| compound | symmetry | system | method | remark | result | measured |
|---|---|---|---|---|---|---|
| beta-NaS | - | +1% [0001] uniaxial strain, lateral dimensions fixed | PBE+D4 | - | theoretical Eg^dir 1.143 eV | - |
| tetragonal SnSi₃ | P4̄m2 | - | PBEsol | - | D_calc 3.627 g/cm³; average nearest-neighbor distance 2.432 Å; unit cell dimension a 4.024 Å; c 5.738 Å; avg. NN distance at the Sn site (4 neighbors) 2.556 Å | - |
| B2 ScAg | Pm-3m | - | r²SCAN+rVV10 | - | average DOS within approximately ±0.2 eV of the Fermi level 0.718 states/eV per atom | - |
| rhombohedral Cs₂LiGaCl₆ | R3̄m | - | PBE | doubtful: it includes the strain energy of another functional's geometry | formation energy from the elements -1.67 eV/atom | - |
| Mg2HfGeO6 | R3 | - | SevenNet-0 (machine-learned potential) | without LO-TO splitting | highest Γ-point phonon frequency 668 1/cm | - |
| MoSeTe | - | 2D form, biaxial strain ε∥ = +1.2% | r2SCAN | doubtful | VBM depth below vacuum 5.72 eV | - |
| orthorhombic Ti₂VC₃ | Immm | - | GFN1-xTB (tight binding) | - | volume 9.2 A^3/atom | - |
| EuGe2-type CaSi₂ | - | -2.25% biaxial strain parallel to (112̄0) | PBEsol | - | average DOS within approximately ±0.2 eV of the Fermi level 0.219 states/eV per atom; average band velocity magnitude at EF 6.456 10⁵ m/s; ⟨σ∥⟩ (tension positive) -2.508 GPa | - |
| tetragonal Ga₂AlAs₃ | P4̄m2 | +1.5% biaxial strain parallel to (110) | GFN1-xTB (tight binding) | - | volume 23.5 A^3/atom | - |
| orthorhombic CaScMn₂O₆ | Pmn2₁ | - | r2SCAN | - | net magnetization 0.70 μ_B/atom | - |
| delta-TiCu | - | under uniaxial strain of +2.4% in the [100] direction | PET-OMat-S (machine-learned potential) | without LO-TO splitting | highest Γ-point phonon frequency 217 1/cm | - |
| rhombohedral MgCr₄S₆ | R3̄ | - | PBEsol | - | volume 15.0 A^3/atom | - |
| wurtzite ZnSe | - | +1% biaxial strain parallel to (0001) | PBEsol | - | elastic strain energy 1.605 meV/atom; ⟨σ∥⟩ (tension positive) 1.271 GPa | - |
| KH | Fm-3m | - | PBE+D3(BJ) | - | volume 21.8 A^3/atom | volume = 23.15 Å³/atom (diffraction) |
| Pb2CGe | P-4m2 | - | PBE | doubtful: it includes the strain energy of another functional's geometry | formation energy from the elements 0.97 eV/atom | - |
| tetragonal CoNiCu | I4mm | - | PBEsol | - | average DOS within approximately ±0.2 eV of the Fermi level 0.920 states/eV per atom; average band velocity magnitude at EF 3.120 10⁵ m/s; spin polarization ratio near the Fermi energy -61.41 %; largest single-site spin moment (m_max) 1.761 Bohr magnetons | - |